Computed values

Al4P3As (P-4m2) was studied in DFT (PBEsol), where its volume equals 21 Å³ per atom. C (Fd-3m) was studied in LCBOP (force field), where its volume equals 6 Å³ per atom. Measurements on C (Fd-3m) find a volume of 5.67 Å³/atom (diffraction).